Computed values

| crystal | space group | functional | B0 [GPa] | measured |
|---|---|---|---|---|
| Fe₅Co₆Si | Immm, #71 | r2SCAN | 204 | - |
| silicon carbide | Pbam, #55 | r2SCAN+rVV10 | 225 | SiC (zinc-blende (B3, 3C), F-43m): bulk modulus = 221 GPa (powder, 300 K, in situ synchrotron XRD) |
| CuCoS₂ | I4̄2d, #122 | r2SCAN | 84 | - |
| Nd₂Ru₂Al₂B | I4/mmm, #139 | r2SCAN | 106 | - |
| Mg₄Ag₃Tl | P4/mmm, #123 | r2SCAN | 58 | - |
| Mg₂HfTe₄ | P4₁22, #91 | r2SCAN+rVV10 | 47 | - |
| Mg₃Ni₂ | P4₁32, #213 | r2SCAN | 82 | - |
| LaPt₃Be₂ | P6/mmm, #191 | r2SCAN | 165 | - |